First-principles data

Task: estimate the GGA-PBEsol result for a neutral Zn vacancy defect (Vac_Zn) (site 2 of 3) in monoclinic ordered Mg0.4Zn0.6S in #8 (30 atoms per supercell, pure elements as reference) (remark: doubtful).
Answer: ΔEf 4.45 eV

Q: What does HSE give for Zr substituting for Sc in ScAlSb2 in R3m (1 in 7) (remark: doubtful)?
A: The net magnetic moment of the simulation cell (spin only) is 1 μ_B.

Task: estimate the HSE06@PBE result for the (001) surface of moganite (silica) (10.3 Å thick layer).
Answer: computed bandgap 3.97 eV
When bulk SiO2 (phase not stated) is measured, the band gap is 9.0 eV (300 K).

Q: What does r²SCAN+rVV10 give for fcc Ir in Fm-3m?
A: The DOS within ~0.2 eV of EF is 0.905 states/eV per atom and the average Fermi velocity is 7.961 10⁵ m/s.

Q: What does GGA-PBEsol give for the cubic mercury telluride (110) surface in #216 (11.8 Å thick layer)?
A: The ionization energy is 4.95 eV.
In the lab, HgTe (F-43m) shows an ionisation energy of 5.5 eV (photoelectric threshold).

Q: What does GGA-PBEsol give for neutral interstitial Li (Li_i) in hexagonal LiRh in #187 (36-atom supercell)?
A: The max. displacement of host atoms is 0.438 Å.

Q: What does r²SCAN give for a neutral H interstitial in TiNbAl6 in C2/m (24-atom cell, from the pure elements)?
A: The ΔEf is 0.21 eV.

Q: What does LDA give for the tetragonal Zr2Ir (101) surface in #140 (8.5 Å thick layer)?
A: The electron work function is 3.97 eV.

Q: What does r²SCAN+rVV10 give for a neutral Al vacancy defect (Vac_Al) (site 1 of 2) in rhombohedral ordered Al1.5Ga0.5O3 in #148 (40 atoms per supercell, pure elements as reference) (remark: doubtful: it includes the strain energy of another functional's geometry)?
A: The ΔEf is 13.45 eV.

Q: What does HSE06@PBE give for the (10-10) surface of wurtzite ZnO in P63mc (8.4 Å film)?
A: The ionization energy is 7.34 eV.
Measurements on it find an ionisation energy of 8 eV ((10-10) face).

Task: estimate the r²SCAN result for the orthorhombic CoFe (001) surface in #74 (7.9 Å thick layer).
Answer: DOS within ~0.2 eV of EF 0.553 states/eV per atom, near-EF spin polarization -59.12 % and largest local magnetic moment (spin contribution) 3.066 μ_B

Task: estimate the PW91 result for the orthorhombic Li2BaSi (100) surface in #59 (4.7 Å thick layer).
Answer: computed smallest direct gap 0.850 eV

Q: What does LDA give for an isolated sheet of hexagonal boron nitride in #187 (3-layer-thick film)?
A: The energy of cleavage is 0.16 J/m².

Task: estimate the GGA-PBE result for the CrB-type yttrium monosilicide (100) surface (6.4 Å thick layer).
Answer: surface energy γ 1.60 J/m²

Q: What does LDA give for a (001) film of PbF2 (about 8 Å thick, with Sr for the outermost Pb)?
A: The electron affinity is 2.23 eV.

Task: estimate the GGA-PBE result for HfW2TiO8 in Cmmm.
Answer: DOS within ~0.4 eV of EF 0.409 states/eV per atom

Q: What does GGA-PBE give for a Zr-for-Nb substitution (Zr_Nb) in trigonal NbWAl10 in #149 (substitution level 1/4) (remark: doubtful)?
A: The DOS within ~0.4 eV of EF is 0.340 states/eV per atom.

Q: What does PBE+D3(BJ) give for a neutral Mo vacancy defect (Vac_Mo) in hexagonal TaWMo2Se8 in #187 (36-atom supercell)?
A: The DOS within ~0.4 eV of EF is 0.464 states/eV per atom.

Task: estimate the GGA-PBEsol result for the MoPt2-type VNi2 (001) surface (3.8 Å thick layer).
Answer: electron work function 5.06 eV

Task: estimate the GGA-PBE result for orthorhombic alumina in #58.
Answer: lattice parameter a 4.709 Å, lattice parameter b 9.708 Å, lattice parameter c 3.024 Å, volumetric mass density 2.449 g/cc, average nearest-neighbor distance 1.736 Å and minimum distance between any two atoms 1.686 Å
Experimentally, Al2O3 (phase not stated) has a density of 3.9 g/cm³ (fiber).

Task: estimate the GGA-PBEsol result for the (001) surface of Ru2Rh in Cmcm (4.3 Å film).
Answer: DOS within ~0.2 eV of EF 1.461 states/eV per atom

Q: What does LDA give for the (11-20) surface of In2Al3As5 in R3m (4.1 Å film) (remark: doubtful: it includes the strain energy of another functional's geometry)?
A: The surface energy γ is 0.64 J/m².

Task: estimate the GGA-PBE result for orthorhombic WMoSe3Te in #26.
Answer: computed bandgap 0.73 eV

Q: What does GGA-PBEsol give for an Al-for-Si substitution (Al_Si) (next to 2 Ni and 4 Pt) in monoclinic Pt3NiSi4 in #6 (substitution level 1/16)?
A: The lattice parameter a is 5.443 Å, the lattice parameter b is 3.541 Å, the lattice parameter c is 5.884 Å, the doped-site bond distance d_avg, averaged over the 6 nearest neighbours is 2.517 Å and the change in average atomic volume is 0.252 %.